Computed values

rock-salt barium sulfide [Fm-3m]; PBEsol; shear modulus (Hill average): 26.51 GPa; Young's modulus (Hill average): 66.83 GPa; elastic constant C11: 105.9 GPa; elastic constant C12: 16.89 GPa; elastic constant C44: 18.48 GPa
CaCN2 [R-3m], -0.75% biaxial strain in the (0001) plane; PBEsol; lowest optical phonon at the zone centre (negative if imaginary): 252.3 cm⁻¹
Ba2InTaO6 [Fm-3m]; PBEsol; volume: 14.2 Å³/atom
TiSiC2 [P-4m2], +2% biaxial strain in the (110) plane; PBE (remark: doubtful: the gap is so narrow that the bands may be inverted); mean electron effective mass: 0.49 m_e
Mg3ZnS4 [P-43m]; PET-OMAD-S (machine-learned potential); shear modulus (Hill average): 19.65 GPa; Young's modulus (Hill average): 53.17 GPa; highest zone-centre vibration of the computed cell: 337.6 cm⁻¹; energy of mixing from ZnS and MgS in the F-43m structure: 10.22 meV/atom; Poisson's ratio (Hill average): 0.353; longitudinal speed of sound in a polycrystal: 5.824 km/s
calcium digermanide [I4/mmm]; SevenNet-l3i5 (machine-learned potential); volume: 24.1 Å³/atom
Al2Ta3Ti3 [R32], in the Ti3W3Al2 lattice; PBEsol; computed band gap: 0.00 eV
ZnO [F-43m], -1.5% uniaxial strain along [111]; MACE-MPA-0+D3(BJ) (machine-learned potential); volume: 12.1 Å³/atom; vs experiment: unstrained ZnO (P63mc): volume = 11.90 Å³/atom (293 K, diffraction)
Zr2VB6 [R-3m]; PBE; density of states within about 0.4 eV of the Fermi level: 0.277 states/eV per atom; energy of mixing from ZrB2 and VB2 in the P6/mmm structure: 79.26 meV/atom
NaCl-type yttrium monosulfide; WC; computed band gap: 0.00 eV; vs experiment: band gap = 0 eV (a metal, no gap)
hexagonal close-packed magnesium, at a pressure of 2 GPa; LDA (remark: doubtful); density of states within about 0.2 eV of the Fermi level: 0.342 states/eV per atom
B1 cadmium sulfide; HSE06@PBE; computed smallest direct gap: 2.921 eV; vs experiment: CdS (P63mc): band gap = 2.4 eV (bulk)
TaNbN2 [P-6m2]; PBEsol; elastic constant C44: 244.8 GPa; Poisson's ratio (Hill average): 0.219; longitudinal speed of sound in a polycrystal: 7.563 km/s; transverse speed of sound in a polycrystal: 4.536 km/s; elastic Debye temperature: 679.1 K
rock-salt titanium carbide; r2SCAN; phonon-limited resistivity at 300 K: 11.8 μΩ cm; vs experiment: resistivity = 68 μΩ cm (295 K, handbook value)
AlN3ScY [P3m1], -2% biaxial strain parallel to (0001); SevenNet-l3i5 (machine-learned potential); energy relative to the unstrained cell: 11.40 meV/atom; mean in-plane stress, positive in tension: -8.092 GPa
zinc-blende aluminum phosphide [F-43m], +1% biaxial strain parallel to (001); PBE+D3; computed band gap: 1.48 eV; vs experiment: unstrained AlP (F-43m): band gap = 2.45 eV (300 K, indirect absorption edge)
Ag3OI [Pm-3m]; MACE-MPA-0 (machine-learned potential); formation energy: -0.17 eV/atom
ZrSiTe [P4/nmm]; PBEsol (remark: doubtful); density of states within about 0.2 eV of the Fermi level: 0.091 states/eV per atom
rock-salt boron phosphide; HSE06; computed band gap: 0.00 eV; vs experiment: BP (F-43m): band gap = 2.0 eV (300 K)
NiW3 [Pm-3m]; PBEsol; volume: 14.4 Å³/atom
Ga2AlP3 [I-4m2]; PBEsol; formation energy: -0.46 eV/atom
ordered Sc0.5Ga0.5N [P3m1], +2% biaxial strain parallel to (0001); PBEsol; hole mass (harmonic mean over directions): 1.028 m_e; shear modulus (Hill average): 54.76 GPa; Young's modulus (Hill average): 145.3 GPa; elastic constant C11: 244.3 GPa; elastic constant C12: 114.7 GPa
lead sulfide [Fm-3m], in the PbSe lattice; PBEsol; mean distance to the nearest neighbour: 3.052 Å; mean distance from the S site to its 6 nearest neighbours: 3.052 Å
AlNbRhRu [P4mm]; PBEsol; elastic constant C13: 193.6 GPa; elastic constant C33: 307.6 GPa; elastic constant C44: 111.7 GPa; Poisson's ratio (Hill average): 0.321; longitudinal speed of sound in a polycrystal: 6.139 km/s; transverse speed of sound in a polycrystal: 3.154 km/s
NbMo3N4 [P-6m2]; RPBE (remark: doubtful: it includes the strain energy of another functional's geometry); formation energy: -0.61 eV/atom
ordered Ga0.5Al0.5P [P-4m2]; PBEsol on HSE06 bands with spin–orbit coupling; electron mobility at 300 K (mean over directions): 233.6 cm²/(V s); electron mobility at 300 K (in the basal plane): 183.6 cm²/(V s); electron mobility at 300 K (along c): 333.8 cm²/(V s); hole mobility at 300 K (mean over directions): 134.7 cm²/(V s); hole mobility at 300 K (in the basal plane): 137.3 cm²/(V s); hole mobility at 300 K (along c): 129.4 cm²/(V s)
Cr [Im-3m]; revPBE; density of states within about 0.2 eV of the Fermi level: 0.673 states/eV per atom; mean Fermi velocity: 5.442 10⁵ m/s
fcc lanthanum trihydride; PBEsol; formation energy: -0.65 eV/atom
N3Nb2Ta [P-62m]; AM05; volume: 10.7 Å³/atom
MgZnO2 [P-6m2], -2% uniaxial strain along [1-100]; PBEsol (remark: without LO-TO splitting); highest zone-center phonon frequency: 522 cm-1
ruthenium dioxide [P4_2/mnm]; PBE; volume: 10.6 Å³/atom; vs experiment: volume = 10.46 Å³/atom (diffraction)
AuInPdSb [P3m1]; r2SCAN; volume: 21.4 Å³/atom